DFT results

Experiment gives unstrained BP (zinc blende, F-43m) a highest zone-centre phonon of 794 cm⁻¹ (300 K, Raman scattering). wurtzite boron phosphide (ε_biax = +0.75% in the (11-20) plane) was studied in DFT-PBEsol (remark: without LO-TO splitting), where its highest zone-center phonon frequency equals 804 cm-1. Ag3Pd [Pm-3m] was studied in DFT-PBEsol (remark: without LO-TO splitting), where its highest zone-center phonon frequency equals 191 cm-1. cubic intermetallic TaAlCu4 [#216] was studied in PET-OMat-S (machine-learned potential) (remark: without LO-TO splitting), where its highest zone-center phonon frequency equals 365 cm-1. cubic intermetallic CaCu4Sn [#216] was studied in DFT-HSE06 (remark: without LO-TO splitting), where its highest zone-center phonon frequency equals 244 cm-1. Within DFT-HSE06, β-molybdenum digermanide [#139] (uniaxial ε_[100] = -3.6%, ε_⊥ = 0) (remark: without LO-TO splitting) is found to have a highest zone-center phonon frequency of 286 cm-1. monoclinic KS2Sb [#15] (+1.5% axial strain in the [010] direction) was studied in DFT-PBEsol (remark: without LO-TO splitting), where its highest zone-center phonon frequency equals 322 cm-1. monoclinic RbTlIn2Cl4 (rubidium thallium indium chloride) [#10] (+3.6% biaxial strain in (010), no Poisson relaxation) was studied in DFT-PBEsol (remark: without LO-TO splitting), where its highest zone-center phonon frequency equals 139 cm-1. Within GFN1-xTB (tight binding), trigonal Mo2S7SeW2 [#156] (remark: doubtful: it relaxed to a cell whose proportions differ from the given one's by over 8%; without LO-TO splitting) is found to have a highest zone-center phonon frequency of 444 cm-1. Within r2SCAN+D3(BJ), P4O2S2TeSe [Cm] (remark: without LO-TO splitting) is found to have a highest zone-center phonon frequency of 786 cm-1. Within PET-OMat-S (machine-learned potential), tetragonal As4Mg2PbSi [#82] (remark: without LO-TO splitting) is found to have a highest zone-center phonon frequency of 363 cm-1. Within DFT-HSE06, SrNiF6 [R-3m] (remark: without LO-TO splitting) is found to have a highest zone-center phonon frequency of 645 cm-1. Within DFT-PBEsol, rhombohedral Ba2BrCuO2 [#166] (remark: without LO-TO splitting) is found to have a highest zone-center phonon frequency of 644 cm-1. L21 AlNi2Ta (ε_biax = +1% in the (001) plane) was studied in DFT-HSE06 (remark: without LO-TO splitting), where its highest zone-center phonon frequency equals 310 cm-1. Within DFT-PBEsol, Al2B [P-3m1] (remark: without LO-TO splitting) is found to have a highest zone-center phonon frequency of 1037 cm-1. Within SevenNet-0 (machine-learned potential), TiNb2C2 [Immm] (remark: without LO-TO splitting) is found to have a highest zone-center phonon frequency of 615 cm-1. rhombohedral intermetallic Ca2Co3Cu [#166] (constrained to the Ca2Co3Au lattice) was studied in DFT-HSE06 (remark: without LO-TO splitting), where its highest zone-center phonon frequency equals 232 cm-1. Within HISS, tetragonal intermetallic RhSn2 [#140] (+2% biaxial strain in (001), no Poisson relaxation) (remark: without LO-TO splitting) is found to have a highest zone-center phonon frequency of 233 cm-1. trigonal IIrO6Sr [#149] was studied in DFT-HSE06 (remark: without LO-TO splitting), where its highest zone-center phonon frequency equals 693 cm-1. tetragonal thallium indium ditelluride (4.5 GPa) was studied in DFT-r2SCAN (remark: without LO-TO splitting), where its highest zone-center phonon frequency equals 201 cm-1. Within DFT-r2SCAN, tetragonal silver zinc tin sulfide [#121] (+1% biaxial strain in (110), no Poisson relaxation) (remark: without LO-TO splitting) is found to have a highest zone-center phonon frequency of 331 cm-1. tetragonal intermetallic Ti2AlCu [#123] (constrained to the Ti2AlAg lattice) was studied in DFT-r2SCAN (remark: without LO-TO splitting), where its highest zone-center phonon frequency equals 331 cm-1. Sr2InTaO6 [C2/m] was studied in DFT-PBEsol (remark: without LO-TO splitting), where its highest zone-center phonon frequency equals 804 cm-1. Cs2SnTeO6 [R3] was studied in DFT-PBEsol (remark: without LO-TO splitting), where its highest zone-center phonon frequency equals 641 cm-1. monoclinic Ni2InF8 (nickel indium fluoride) [#12] (constrained to the Pd2InF8 lattice) was studied in r2SCAN+rVV10 (remark: without LO-TO splitting), where its highest zone-center phonon frequency equals 585 cm-1.